Crystal & Symmetry & Case & lab value & Theory & Remark & Result \\
\hline
TiCs$_{2}$F$_{4}$Cl$_{2}$ & C2/m, no. 12 & - & - & DFT-PBEsol & - & shortest F nearest-neighbour distance 1.855 Å; longest F bond length in the first coordination shell 1.855 Å \\
InScK$_{2}$O$_{4}$ & P2/m, no. 10 & in the K$_{2}$TlInO$_{4}$ lattice & - & DFT-PBEsol & - & low-frequency dielectric constant 24.9 \\
NaRbTe & P4/nmm, no. 129 & - & - & DFT (r2SCAN) & - & κ$_{l}$,avg (300 K) 1.468 W/m·K; κ$_{L}$ perpendicular to c at 300 K 1.674 W/m·K; κ$_{L}$ along the c axis at 300 K 1.056 W/m·K; average κ$_{L}$ at 300 K (isotopically pure) 1.481 W/m·K \\
NbTi2InB & P4/mmm & on the lattice of HfTi2InB & - & DFT-PBEsol & - & ρλ along the c-axis 11.12 10⁻¹⁶ Ω m² \\
ordered CuIn$_{0.5}$Ga$_{0.5}$S$_{2}$ & I$\bar{4}$2m, no. 121 & - & - & DFT-PBEsol & - & G$_{VRH}$ 31.50 GPa; Hill-averaged Young's modulus 83.82 GPa; c$_{11}$ 108.4 GPa; c$_{12}$ 72.19 GPa; c$_{13}$ 68.48 GPa \\
AgCuScNaCl$_{6}$ & R3, no. 146 & - & - & DFT-PBEsol & - & low-frequency dielectric constant 9.1 \\
Cs2K2AgAuSb2 & P-1 & - & - & DFT (LDA) & doubtful: it includes the strain energy of another functional's geometry & excess enthalpy over a mechanical mixture of P21/m CsKAgSb and P21/m CsKAuSb -1.396 meV atom⁻¹ \\
Zn$_{3}$PdRh$_{2}$ & P4/mmm, no. 123 & (100)-plane biaxial strain: +1% & - & DFT (LDA) & - & theoretical E$_{gap}$ 0.00 eV \\
ordered InAs$_{0.2}$Sb$_{0.8}$ & R3m, no. 160 & - & - & DFT-PBEsol & - & density of states within about 0.2 eV of the Fermi energy 0.050 states/eV per atom \\
chalcopyrite SnMgP$_{2}$ & - & - & - & vdW-DF-cx & - & cell volume per atom 25.6 Å3/atom \\
Sr3Sc2Ag2O5Se2 & I4/mmm & - & band gap = 2.4 eV (polycrystal, 295 K, diffuse reflectance) & DD-RSH-CAM & - & theoretical lowest direct band-gap energy E$_{dir}$ 2.976 eV \\
Ni$_{2}$ZnSb & Fm$\bar{3}$m, no. 225 & - & - & hybrid DFT (HSE06) & - & theoretical E$_{gap}$ 0.00 eV \\